Compound & Symmetry & Case & Method & Remark & Result & experimental value \\
\hline
GaAlN$_{2}$ & #156 & (0001) in-plane biaxial strain of +1.2% & RPBE & - & electron effective mass 0.21 m_0 & - \\
ScInN$_{2}$ & #123 & at a pressure of 3 GPa & PET-OMat-S (machine-learned potential) & - & V/N 12 A^3/atom & - \\
TiWRuNi & #216 & - & rSCAN & - & DOS within ~0.2 eV of E$_{F}$ 0.943 states/eV per atom; mean Fermi speed 2.265 10⁵ m/s & - \\
Na$_{2}$O & #225 & at a pressure of 2.5 GPa & PET-OMAD-S (machine-learned potential) & - & polycrystalline shear modulus in the Voigt-Reuss-Hill approximation 32.58 GPa; Young's modulus E in the Hill approximation 82.64 GPa; elastic tensor component C$_{11}$ 117.9 GPa; elastic tensor component C$_{12}$ 30.23 GPa; elastic tensor component C$_{44}$ 26.67 GPa; ν$_{H}$ 0.268 & - \\
TiBr$_{2}$ & #225 & - & GGA-PBE & - & V/N 25 A^3/atom & - \\
zinc-blende TiC & F-43m & - & r²SCAN & - & V/N 13 A^3/atom & TiC (Fm-3m): volume = 10.13 Å³/atom (diffraction) \\
HfNbN & #156 & - & PW91 & - & enthalpy of formation -1.1 eV atom⁻¹ & - \\
Ta & #229 & at a pressure of 1.5 GPa & optB88-vdW & - & V/N 18 A^3/atom & Ta (Im-3m) at ambient pressure: volume = 18.06 Å³/atom (diffraction) \\
rock salt CaSe & #225 & uniaxial strain ε = +1.5% along [001] & GGA-PBEsol & - & hole conductivity effective mass (directional harmonic mean) 0.380 m_0; polycrystalline shear modulus in the Voigt-Reuss-Hill approximation 33.98 GPa; Young's modulus E in the Hill approximation 83.06 GPa; ΔE vs. the undeformed cell 1.820 meV atom⁻¹; uniaxial stress (tension positive) 1.547 GPa & - \\
PbZnS2 & P63mc & - & GGA-PBEsol & - & hole conductivity effective mass (directional harmonic mean) 0.587 m_0 & - \\
Ni3Si & Pm-3m & - & DFT-LDA & doubtful: the average over energy may be far from the value at the Fermi level itself, and can even change the other way & DOS within ~0.2 eV of E$_{F}$ 0.523 states/eV per atom & - \\
YGa$_{2}$ & #191 & (0001) in-plane biaxial strain of +1.2% & GGA-PBEsol & - & product of resistivity and electron mean free path in the ab plane 13.02 10⁻¹⁶ Ω m²; (ρλ)_c 18.98 10⁻¹⁶ Ω m²; mean biaxial stress (tension positive) 2.275 GPa & - \\
Ta$_{3}$Ru$_{2}$Al & #123 & - & GGA-PBEsol & without LO-TO splitting & top zone-centre optical mode 290 cm⁻¹ & - \\
SrPd$_{2}$Si$_{2}$ & #139 & - & GGA-PBEsol & - & V/N 18 A^3/atom & - \\
zinc-blende BeSe & F-43m & - & r2SCAN+D3(BJ) & - & calculated band-gap energy 3.1 eV & band gap = 4.2 eV \\
LaVBN & #129 & - & r²SCAN & doubtful & bulk modulus B$_{0}$ 144 GPa & - \\
InB$_{3}$N$_{4}$ & #215 & (001) in-plane biaxial strain of +0.75% & GGA-PBEsol & - & ρ$_{calc}$ 5.251 g/cm^3; mean nearest-neighbour distance 1.706 Å; smallest first-neighbour distance of indium 1.967 Å; longest In–X distance (X = first-shell neighbor) 1.967 Å; strain along the (001) plane normal -0.618 % & - \\
zinc-blende ZnSe & F-43m & +2% biaxial strain in the (001) plane, other dimensions held & GGA-PBE & - & ΔE vs. the undeformed cell 7.070 meV atom⁻¹; mean biaxial stress (tension positive) 2.292 GPa & - \\
SrAg2Si2 & I4/mmm & - & GGA-PBEsol & without LO-TO splitting & top zone-centre optical mode 407 cm⁻¹ & - \\
AlBN2 & P3m1 & - & GLLB-SC & - & hole conductivity effective mass (directional harmonic mean) 0.831 m_0 & - \\
NiCl & #225 & - & GGA-PBE & - & V/N 15 A^3/atom & - \\
Zn$_{2}$STe & #115 & +3.6% (001) biaxial strain, out-of-plane dimension fixed & DFT-LDA & - & hole conductivity effective mass (directional harmonic mean) 0.204 m_0; ΔE vs. the undeformed cell 25.39 meV atom⁻¹; mean biaxial stress (tension positive) 4.583 GPa & - \\
LiBGeS$_{4}$ & #82 & - & HSE06@PBE & - & calculated band-gap energy 3.6 eV & - \\
wurtzite GaN & - & (0001) in-plane biaxial strain of -1.5% & Stillinger-Weber (force field) & - & V/N 11 A^3/atom & unstrained GaN (P63mc): volume = 11.52 Å³/atom (diffraction) \\